DFT results

Ti2PtPdSi4 (Pm), at 5 GPa
functional: DFT (PBE)
calculated band gap: 0.00 eV

TiTaSi4 (F222, orthorhombic), +4.5% uniaxial strain along [100]
functional: LAK
calculated band gap: 0.00 eV

ordered Mo0.75W0.25S2 (Pmm2, orthorhombic)
functional: GW (G0W0@PBE)
calculated band gap: 1.17 eV

CoGe2NiSi4 (Pm, monoclinic)
functional: DFT (PBE)
calculated band gap: 0.00 eV

ordered AlAs0.25P0.75 (P-43m, cubic)
functional: GW (G0W0@PBE)
calculated band gap: 1.92 eV

YTaO4 (Cmmm, orthorhombic)
functional: DFT (PBEsol)
calculated band gap: 2.68 eV
experimental value: YTaO4 (phase not stated): optical gap 5.2 eV (luminescence excitation spectrum)

SnGeSi2O8 (Cmm2, orthorhombic)
functional: DFT (PBE)
calculated band gap: 2.46 eV

LaGaPb (P63/mmc), on the lattice of LaCuPb
functional: DFT (PBEsol)
calculated band gap: 0.00 eV

14H-SiC, -0.75% biaxial strain in the (10-10) plane
functional: DFT (PBE)
calculated band gap: 1.76 eV
experimental value: unstrained SiC (4H, P63mc): band gap 3.26 eV (below 5 K)

CuGaS2 (Amm2)
functional: r2SCAN meta-GGA
calculated band gap: 0.00 eV
experimental value: CuGaS2 (chalcopyrite, I-42d): band gap 2.38 eV (298 K)

ordered Mg0.25Zn0.75Te (Pmm2, orthorhombic)
functional: PBE+D3(BJ)
calculated band gap: 1.52 eV
experimental value: Mg0.25Zn0.75Te (alloy, F-43m): band gap 2.4 eV (UV-vis-NIR transmittance)

Mg6CdZnSe8 (Cmmm, orthorhombic), +1% biaxial strain in the (100) plane, other dimensions held
functional: SCAN
calculated band gap: 0.69 eV

GeS2 (P42/nmc)
functional: HSE06 hybrid DFT
calculated band gap: 2.02 eV
experimental value: GeS2 (amorphous): optical gap 3.15 eV

Li3CuO3 (P42/mnm), +3% biaxial strain in the (001) plane, other dimensions held
functional: B3LYP
calculated band gap: 2.94 eV
experimental value: Li3CuO3 (phase not stated): band gap 0.88 eV (298 K, n-type)

Ga4PAs2Sb (P1, triclinic), P1 order with 60% unlike pairs
functional: HSE06+D3(BJ)
calculated band gap: 0.94 eV

brookite TiO2 (Pbca, orthorhombic), +1.6% biaxial strain in the (010) plane, other dimensions held
functional: DFT (PBEsol)
calculated band gap: 2.31 eV
experimental value: unstrained TiO2 (brookite, Pbca): band gap 3.2 eV